Calculated properties

Ti₃W₂Ga₃H (space group P6₃/mcm) was studied in PBE, where its volume per atom equals 14.5 Å³/atom.

Zn₃F₇ (space group Pmmm) was studied in PBEsol, where its volume per atom equals 13.4 Å³/atom.

Ti₃Mo₂Ga₃H (space group P6₃/mcm) was studied in r²SCAN, where its volume per atom equals 14.4 Å³/atom.

Experiment gives CaTiO3 (Pnma) a volume of 11.17 Å³/atom (298 K, diffraction). Within HSE06, cubic CaTiO₃ is found to have a volume per atom of 11.3 Å³/atom.

BaHf2N3 (space group I4/mmm) was studied in PBEsol, where its volume per atom equals 15.5 Å³/atom.

Within r²SCAN+rVV10, ternary skutterudite Ge3Ir2Se3 (space group R-3) is found to have a volume per atom of 19.8 Å³/atom.

Mg₂RhPdSb₂ (space group P4̄m2) was studied in r²SCAN, where its volume per atom equals 20.4 Å³/atom.

Within r²SCAN, ScZr5 (space group P-62m) is found to have a volume per atom of 23.5 Å³/atom.

Ca₂AsBr (space group R3̄m) was studied in r²SCAN, where its volume per atom equals 28.3 Å³/atom.

As measured, Hg(IO3)2 (P21) has a volume of 15.72 Å³/atom (diffraction). Within r²SCAN+rVV10, Hg(IO₃)₂ (space group P3̄) is found to have a volume per atom of 13.9 Å³/atom.

LiYSe₂ (space group Cm) was studied in r²SCAN+rVV10, where its volume per atom equals 22.9 Å³/atom.

Experiment gives Rh2Sb (Pnma) a volume of 15.89 Å³/atom (diffraction). Rh₂Sb (space group Fm3̄m) was studied in r²SCAN, where its volume per atom equals 17.9 Å³/atom.

Measurements on K2PdCl6 (Fm-3m) find a volume of 24.86 Å³/atom (diffraction). vacancy-ordered double perovskite K₂PdCl₆ was studied in r²SCAN+rVV10, where its volume per atom equals 24.7 Å³/atom.

Within r²SCAN+rVV10, K₂VF₇ (space group Cmme) is found to have a volume per atom of 15.2 Å³/atom.

Experiment gives ZrAs (P63/mmc) a volume of 20.16 Å³/atom (diffraction). Within r²SCAN, ZrAs (space group Fm3̄m) is found to have a volume per atom of 20.3 Å³/atom.

Within r²SCAN, Sr2Pt2Be (space group Immm) is found to have a volume per atom of 22.3 Å³/atom.